- Ni5Pd (space group C2/m), spins alternating (010) planes: DFT (PBEsol) computed band-gap energy 0.00 eV
- C10H4Cl2N2S (space group P-1), at 3 GPa: B1WC computed band-gap energy 2.17 eV
- SrCaHf2O6 (space group Pmn21): HSE06 hybrid DFT computed band-gap energy 6.04 eV
- CoLiSiZr (space group F-43m): PBEsol+DMFT computed band-gap energy 1.05 eV
- AgHgSI (space group Pmma), +0.8% biaxial strain in the (001) plane: HSE06 hybrid DFT computed band-gap energy 2.32 eV
- AsAuS4 (space group C2/c): MS2 computed band-gap energy 1.24 eV
- BiGe2ScTe5 (space group P3m1): HSE06 hybrid DFT computed band-gap energy 0.93 eV
- YbFe2Ge2 (space group I4/mmm), spins alternating (001) planes: HSE06 hybrid DFT computed band-gap energy 0.00 eV [experiment: YbFe2Ge2 (I4/mmm): band gap = 0 eV (a metal, no gap)]
- L12 Fe3Ga, -1.5% uniaxial strain along [111]: LDA (VWN) computed band-gap energy 0.00 eV
- AlCaGaPt2 (space group P4/nmm): r2SCAN meta-GGA computed band-gap energy 0.00 eV
- ordered MgGeTe0.75S0.25Se (space group P1): TASK computed band-gap energy 1.90 eV
- Mg2S4Sn (space group I-42m), +1.2% biaxial strain in the (100) plane: DFT (PBEsol) computed band-gap energy 2.33 eV [experiment: unstrained Mg2S4Sn (orthorhombic, Pnma): band gap = 2.05 eV (approximate)]
- Mn3Fe2Co2 (space group Fmmm), at 6 GPa: r2SCAN meta-GGA computed band-gap energy 0.00 eV
- O8Sr3Ta2 (space group R-3m): HSE06@PBE computed band-gap energy 5.73 eV
- As3B2In2Sb (space group Fmm2): OFR2 computed band-gap energy 0.00 eV
- modified spinel Mg2O4Si, at 10 GPa: HSE06 hybrid DFT computed band-gap energy 7.01 eV [experiment: Mg2O4Si (Pnma) at ambient pressure: optical gap = 8.4 eV (optical absorption and reflectivity)]